Calculated properties

With HSE06 hybrid DFT, we obtain for the (110) surface plane of LiBiI4 (space group Imma, No. 74) (t_film = 6.3 Å) (remark: doubtful: differences from other cells or methods may come from unequal k-meshes, smearings or other settings) a theoretical smallest direct gap of 3.030 eV. With r2SCAN meta-GGA, we obtain for the (001) surface plane of CaMoO4 (space group I4_1/a, No. 88) (t_film = 13.8 Å) a theoretical smallest direct gap of 3.749 eV. Measurements on bulk CaMoO4 (tetragonal scheelite, I41/a) find a band gap of 3.79 eV (powder, UV-vis diffuse reflectance). Calculations on the (010) surface plane of GaAlSb2 (space group Pmc2_1, No. 26) (t_film = 7.5 Å) with HSE06@PBE yield a theoretical smallest direct gap of 1.425 eV. Calculations on a (100) film of HfO2 (roughly 7 angstroms thick) with HSE06 hybrid DFT yield a theoretical smallest direct gap of 5.327 eV. Calculations on the (11-20) surface plane of K4HgP2 (space group R-3m, No. 166) (t_film = 14.0 Å) with GGA-PBEsol yield a theoretical smallest direct gap of 0.563 eV. Calculations on a sheet of tetradymite-type Sb2SeTe2 (space group R-3m) (2 layers) with PBE+D3 yield a theoretical smallest direct gap of 0.483 eV. Measurements on bulk Sb2SeTe2 (R-3m) find a band gap of 0.34 eV (296 K, optical transmission). Calculations on a (001) film of KO4Cl (roughly 7 angstroms thick) with HSE06@PBE yield a theoretical smallest direct gap of 7.421 eV. Calculations on Pb2SSe (space group R-3m) with GGA-PBEsol yield a theoretical smallest direct gap of 0.185 eV. When PbS0.5Se0.5 (alloy, Fm-3m) is measured, the band gap is 0.33 eV (300 K). With GGA-PBE, we obtain for the (100) surface plane of InGa4As5 (space group Imm2, No. 44) (t_film = 6.2 Å) a theoretical smallest direct gap of 0.649 eV. Experiment gives Ga0.8In0.2As (alloy, F-43m) a band gap of 1.13 eV (film, 300 K, direct; epitaxial single crystal on (100) GaAs, n = 1e17-1e18 cm-3, electroreflectance). Calculations on a sheet of BP (space group P6_3/mmc, No. 194) (5 layers thick) with HSE06 hybrid DFT yield a theoretical smallest direct gap of 0.375 eV. Experiment gives BP (F-43m) a smallest direct gap of 4.25 eV (film, photo- and electroreflectance). With HSE06@PBE, we obtain for the (110) surface of chalcopyrite MgSnAs2 (space group I-42d) (8.7 Å film) a theoretical smallest direct gap of 1.650 eV. Calculations on the (11-20) surface plane of In2AlP3 (space group P3m1, No. 156) (t_film = 4.1 Å) with HSE06@PBE yield a theoretical smallest direct gap of 2.821 eV. Calculations on a sheet of 2H-WTe2 (space group P6_3/mmc, No. 194) (2 layers thick) with rev-vdW-DF2 yield a theoretical smallest direct gap of 1.060 eV. With PBE+D3(BJ), we obtain for Cd2In2O5 (space group P-3m1) a theoretical smallest direct gap of 0.603 eV. With PBEsol+D3, we obtain for the (110) surface plane of AlAs (t_film = 10.1 Å) a theoretical smallest direct gap of 1.242 eV. Measurements on bulk AlAs (F-43m) find a smallest direct gap of 2.9 eV (300 K). Calculations on the (100) surface plane of wurtzite-derived ZnSiN2 (t_film = 5.2 Å) with HSE06@PBE yield a theoretical smallest direct gap of 3.783 eV.